DFT results

AlMo (P63/mmc) by DFT-PBEsol => volume 15.2 Å³/atom
dihafnium nitride (Pnnm) by DFT-HSE06 => volume 15.4 Å³/atom
Y4NS3 (I4/mmm) by DFT-HSE06 => volume 19.4 Å³/atom
Ni3PtFeMn (P4mm) by MACE-MPA-0 (machine-learned potential) => volume 12.4 Å³/atom
AlZn2Ta (P4/mmm) by OFR2 => volume 14.7 Å³/atom
AlPTeSe3 (P1) by DFT-r2SCAN => volume 28.8 Å³/atom
YBr2Cl (P1) by DFT (LDA) => volume 30.3 Å³/atom
NbRh (P2/m), at 12 GPa by optPBE-vdW => volume 15.2 Å³/atom [experiment: NbRh (P4/mmm) at ambient pressure: volume = 15.38 Å³/atom (diffraction)]
ordered Be2Zr0.5Ti0.5 (Immm), +1% biaxial strain in the (001) plane by DFT-HSE06 => volume 12.6 Å³/atom
MgPtO3 (R3c) by DFT-PBEsol => volume 10.5 Å³/atom
VTa3C2 (Pm) by PET-OMAD-S (machine-learned potential) => volume 12.9 Å³/atom
antiperovskite MgCo3C (Pm-3m) by DFT-r2SCAN (remark: doubtful: the cell isn't fully relaxed) => volume 11.0 Å³/atom
BiZrSe (Immm) by DFT-PBEsol => volume 24.0 Å³/atom
Ti3Ta3C4Si2 (P3m1) by PET-OMAD-S (machine-learned potential) => volume 12.2 Å³/atom
GaHfSb (P4/nmm) by DFT-PBEsol => volume 20.6 Å³/atom
NiScSrAs2 (I-4m2) by DFT-HSE06 => volume 21.4 Å³/atom